## 10H-ZnS, uniaxially strained by -3% along [1-100], zero transverse strain
Stillinger-Weber (force field) results
energy difference ΔE with respect to the unstrained lattice: 7.943 meV atom⁻¹
stress along the uniaxial loading direction (positive for tension): -4.960 GPa

## K₂MgH₄ [No. 139], +3.6% biaxial strain in (001), no Poisson relaxation
GGA-PBEsol results
ε(0): 9.1

## ZrGeSi2O8 [Pm]
GGA-PBEsol results
me*: 0.67 mₑ

## AuTe2I [Pmma]
r2SCAN meta-GGA results
V/N: 31.9 Å^3/atom
measured: volume = 30.24 Å³/atom (diffraction)

## Al₂PAs [No. 160], (0001) in-plane biaxial strain of +1.2%
HSE06@PBE results
calculated energy band gap: 2.12 eV

## MgCuNCl [No. 119]
GGA-PBEsol results
remark: doubtful: it includes the strain energy of another functional's geometry
ΔHf: -0.25 eV/atom

## Ta2RuCN2 [Cm]
MACE-MPA-0 (machine-learned potential) results
lowest zone-center optical phonon frequency (negative if imaginary): 75.66 cm⁻¹

## Ni5Co4Pd [P4/m]
GGA-PBEsol results
electronic density of states near the Fermi level (within about 0.2 eV): 1.404 states/eV per atom
spin polarization near EF: -78.81 %
maximum local spin moment: 1.723 Bohr magnetons

## Ba₃Zr₂HfO₉ [No. 123]
r2SCAN meta-GGA results
calculated energy band gap: 3.78 eV

## Pd2SeTe [P-6m2], +1% biaxial strain in the (11-20) plane
PET-OMAD-S (machine-learned potential) results
V/N: 19.6 Å^3/atom

## Na₃Cl₂Br [No. 187]
PW91 results
ΔHf: -1.98 eV/atom

## Cd₃Ga₂SnO₈ [No. 8], (001) in-plane biaxial strain of +1.2%
DFT-LDA results
energy difference ΔE with respect to the unstrained lattice: 2.119 meV atom⁻¹
average of the two in-plane principal stresses (tension taken as positive): 2.366 GPa

## 1T-PtSe₂, P = 1 GPa
GGA-PBE results
calculated energy band gap: 0.00 eV
measured: PtSe2 (1T, P-3m1): band gap = 0.62 eV (film, bilayer, scanning tunneling spectroscopy)

## Ni₄SnSi [No. 187]
SevenNet-l3i5 (machine-learned potential) results
stiffness matrix element C44: 14.65 GPa

## B2 CoGa [Pm-3m], -4.5% biaxial strain in the (001) plane
GGA-PBEsol results
remark: doubtful: differences from other cells or methods may come from unequal k-meshes, smearings or other settings; without LO-TO splitting
ω_max(Γ): 267 cm⁻¹

## ZrSiTe [No. 129], (100) in-plane biaxial strain of -0.5%
PET-OMat-S+D3(BJ) (machine-learned potential) results
energy difference ΔE with respect to the unstrained lattice: 0.597 meV atom⁻¹
average of the two in-plane principal stresses (tension taken as positive): -0.965 GPa

## ScGa2AlN4 [P3m1]
GGA-PBEsol results
me*: 0.25 mₑ

## Ga₃AlAs₄ [No. 38], -4.5% strain applied along the [001] axis
HSE06@PBE results
calculated energy band gap: 0.99 eV
measured: Ga0.75Al0.25As (alloy, F-43m): band gap = 1.81 eV (film, 300 K, direct, reflectivity)

## RbKPb₂I₆ [No. 123]
optB88-vdW results
calculated minimum direct band gap: 1.312 eV

## HfZr3O8 [P-4m2], +1.6% biaxial strain in the (001) plane
PBEsol0 results
calculated minimum direct band gap: 6.284 eV

## K₂AuGaH₆ [No. 225], P = 3 GPa
revPBE+D3(BJ) results
calculated energy band gap: 0.00 eV

## NiHg₄ [No. 229], P = 6 GPa
PET-OMat-S (machine-learned potential) results
V/N: 21.7 Å^3/atom

## 2H-AlN
SevenNet-l3i5 (machine-learned potential) results
stiffness matrix element C44: 109.9 GPa
Poisson's ratio (Hill): 0.257
Vickers hardness HV from an empirical formula: 17.34 GPa
longitudinal wave velocity of the polycrystalline aggregate: 10.47 km/s
aggregate shear-wave velocity VS: 5.989 km/s
ΘD (elastic): 901.0 K
measured: C44 = 118 GPa, Poisson's ratio = 0.237 (ceramic), Knoop hardness = 11.8 GPa (ceramic), longitudinal speed of sound = 10.72 km/s (typical polycrystalline ceramic, density 3.23 g/cm3), transverse speed of sound = 6.27 km/s (ceramic, density 3.23 g/cm3), Debye temperature = 1150 K (wurtzite)

## rock-salt BaO [Fm-3m]
GGA-PBE results
modulus of rigidity (Hill average): 35.38 GPa
Hill-averaged Young's modulus: 90.80 GPa
stiffness matrix element C11: 116.7 GPa
stiffness matrix element C12: 46.43 GPa
stiffness matrix element C44: 35.56 GPa
measured: shear modulus = 35.4 GPa, C11 = 125.7 GPa (single crystal, 293 K, ultrasonic), C12 = 48.1 GPa (single crystal, 293 K, ultrasonic), C44 = 33.68 GPa (rock salt, 298 K)

## BaSnO₂S [No. 123], P = 4 GPa
GGA-PBEsol results
remark: doubtful
electronic density of states near the Fermi level (within about 0.2 eV): 0.080 states/eV per atom

## wurtzite GaSb [No. 186]
DFT-LDA results
modulus of rigidity (Hill average): 34.08 GPa
Hill-averaged Young's modulus: 84.93 GPa
stiffness matrix element C11: 106.4 GPa
stiffness matrix element C12: 35.84 GPa
stiffness matrix element C13: 23.44 GPa
stiffness matrix element C33: 123.4 GPa
measured: GaSb (cubic, F-43m): Young's modulus = 76 GPa (298 K); GaSb (phase not stated): shear modulus = 34.2 GPa (isotropic average)

## AgBiO₂ [No. 166]
PBE0 results
calculated minimum direct band gap: 3.814 eV

## Ta₂Si₂CGe₃ [No. 35], P = 4 GPa
r2SCAN meta-GGA results
electronic density of states near the Fermi level (within about 0.4 eV): 0.378 states/eV per atom

## hcp Co [P63/mmc]
DFT-LDA results
magnetization M: 1.52 μB/atom
measured: saturation moment per atom = 1.72 μB (single crystal, Magnetization curves down to 2.4 K)

## Na₂HCl [No. 166], (0001) in-plane biaxial strain of +1%
GGA-PBEsol results
calculated minimum direct band gap: 3.926 eV

## MgLa₂WO₆ [No. 148], +3.6% biaxial strain in (11-20), no Poisson relaxation
r2SCAN meta-GGA results
mean nearest-neighbour (NN) spacing: 2.127 angstrom
shortest center-to-vertex distance in the Mg coordination polyhedron: 2.111 angstrom
maximum first-shell Mg–neighbour separation r_max: 2.165 angstrom

## MnFeCoGe [No. 216]
GGA-PBEsol results
ΔHf: -0.20 eV/atom